Crystal & Space group & Case & Theory & Remark & Result & measured \\
\hline
CaGe4O9 & P321, #150 & - & G0W0 with the Bethe-Salpeter equation (from r2SCAN) & - & theoretical optical bandgap at the G0W0/BSE level 5.56 eV; lowest direct exciton energy (G0W0+BSE) 5.63 eV; theoretical binding energy of the exciton associated with the optical gap 0.52 eV & - \\
Ag2BeSiSe4 & I-4, #82 & - & r2SCAN & - & compression modulus 62 GPa & - \\
Bi3ScO6 & R-3, #148 & Pd incorporated on the Bi sublattice & r2SCAN, against HSE06's band edges & - & donor level below the CBM 2.64 eV; acceptor ionization energy 0.82 eV & - \\
La3V2N6 & I4/mmm & - & r2SCAN & - & cell volume per atom 13.8 Å^3/atom & volume 14.01 Å³/atom (diffraction) \\
PtCr2O8 & C2/m & scheme: MBD-FI, parts: layers & HSE06+MBD-FI (on r2SCAN+rVV10's structures) & - & interlayer binding energy (HSE06+MBD-FI) 14.8 meV/Å² & - \\
TeOF2 & P21, #4 & - & r2SCAN+rVV10 & - & self-trapped hole (STH) level above Ev 3.05 eV; self-trapping energy for holes 1.34 eV; hole polaron migration barrier 0.796 eV & - \\
BaPd2In3 & P6/mmm, #191 & - & r2SCAN & - & enthalpy of formation -0.60 eV per atom & - \\
Cs4Sc4AsP7S28 & P1, #1 & - & HSEsol & - & theoretical band gap 2.97 eV & - \\
NaLa3GeMo3O16 & P-4, #81 & - & HSE06 & - & magnetic moment 0.00 μ_B/atom & - \\
Cu2ZnSiTeSe3 & P1, #1 & neutral Zn vacancy, Zn-rich conditions & r2SCAN & - & defect formation enthalpy ΔHf 1.50 eV & - \\
ZrTi2O6 & P1, #1 & - & HSE06 & - & magnetic moment 0.00 μ_B/atom & - \\
YNi2Ga & P63/mmc & - & r2SCAN+rVV10 & - & compression modulus 105 GPa & - \\
Co2PdTa4Se12 & C2/m, #12 & - & r2SCAN+rVV10 & - & cell volume per atom 21.4 Å^3/atom & - \\
TlMo6Se8 & R-3 & neutral Se vacancy & r2SCAN & - & change in total cell magnetization due to one vacancy 0.00 μ_B & - \\
LiNi3Ga4 (0001) & R-3m, #166 & - & the study of adsorption in BEEF-vdW (on RPBE's structures) & - & BEEF-vdW error estimate for E_ads(H) 0.09 eV; σ(E_ads) of CO from the BEEF-vdW ensemble 0.26 eV; BEEF-vdW ensemble uncertainty in the adsorption energy difference between H and CO 0.19 eV & - \\
rhombohedral BaTiO3 & R3m, #160 & - & HSE06 & - & enthalpy of formation -3.23 eV per atom & BaTiO3 (P4mm): formation enthalpy -1659.8 kJ/mol (298 K) \\
Mg3Au2Hg (110) & P4/mmm, #123 & - & r2SCAN & - & WF 4.06 eV & - \\
CaTi2N3 & Immm & (010) surface & r2SCAN & - & WF 2.75 eV & - \\
HfS3 & P21/m, #11 & - & HSE06+D3 & - & theoretical Eg (direct) 1.97 eV; theoretical electronic band gap Eg with SOC included 1.87 eV; density 5.83 g/cc; energy above the convex hull of competing phases -75 meV atom⁻¹ & band gap 2.45 eV (monoclinic P2_1/m, single crystal, UV-VIS absorption), density 5.7 g/cm³; HfS3 (monoclinic ZrSe3-type, P21/m): smallest direct gap 2.3 eV (nanostructure, UV-vis-NIR absorption) \\
Zn2GeSiP4 & I-4 & - & HSE06 & - & theoretical Eg (direct) 2.09 eV; density 3.76 g/cc; energy above the convex hull of competing phases 0 meV atom⁻¹ & - \\
Mg2HgZnTe4 & I-42m, #121 & - & DD-r2SCANH with spin-orbit coupling & - & excess of the smallest direct bandgap over the fundamental bandgap at the DD-r2SCANH level 0.00 eV & - \\
CuAu5Si & P4/mmm, #123 & - & r2SCAN & - & compression modulus 145 GPa & - \\
Lu2TiO5 & Cmcm & - & DD-r2SCANH with spin-orbit coupling & - & theoretical band gap 5.73 eV & - \\
PbTiO4 & Cmmm, #65 & - & HSE06 & - & theoretical band gap 2.45 eV & - \\
MnIr2 & Cmmm, #65 & - & r2SCAN & - & average surface energy of the equilibrium crystal shape 2.44 J/m^2; Wulff shape flatness 1.03; elongation of the crystal's equilibrium form 1; sphericity of the Wulff shape 0.93; E_f of a 5 nm nanoparticle -0.030 eV per atom & - \\
ScGeTe4 & Cmc21, #36 & - & r2SCAN+rVV10 & - & theoretical band gap 0.00 eV & - \\
Sc3Rh2In3 (11-21) & P-62m, #189 & - & r2SCAN & - & specific surface energy 1.18 J/m^2 & - \\
thortveitite-type Mg2As2O7 & C2/m, #12 & - & an optimally tuned hybrid with spin-orbit coupling & - & theoretical band gap 7.10 eV & - \\
Ba2GeSb4S10 & P42/mbc & - & r2SCAN+rVV10 & - & enthalpy of formation -0.92 eV per atom & - \\
Nd3BiO6 & R-3 & - & r2SCAN & 4f moments left out & magnetic moment 0.00 μ_B/atom & - \\
Ni2Si3 & P63/mmc, #194 & interstitial F & r2SCAN & - & volume change on inserting one F atom 16.0 Å^3; ΔM_tot of the cell on adding one F atom 0.00 μ_B & - \\
Y2GeO2 (102) & I4/mmm, #139 & - & r2SCAN & - & WF 2.73 eV & - \\